Computed values

| Crystal | Space group | Case | Method | Result | expt. |
|---|---|---|---|---|---|
| 2H-niobium diselenide | - | ultrathin sheet, 1L | rev-vdW-DF2 | vacuum work function 5.74 eV | NbSe2 (P63/mmc): work function = 5.9 eV |
| GaAl2P3 | P3m1, No. 156 | (11-20) facet, 5.8 Å thin film | PBE | electron affinity (EA) 5.14 eV | - |
| Hf2TaNbC4 | C2/m, No. 12 | - | PET-OMat-S (machine-learned potential) | B_0 263 GPa | - |
| bismuth telluride | R-3m, No. 166 | - | revPBE+D3(BJ) | calculated widest gap in the density of states around E_F 0.266 eV; calculated highest occupied to lowest unoccupied eigenvalue gap 0.266 eV | band gap = 0.15 eV (tellurobismuthite) |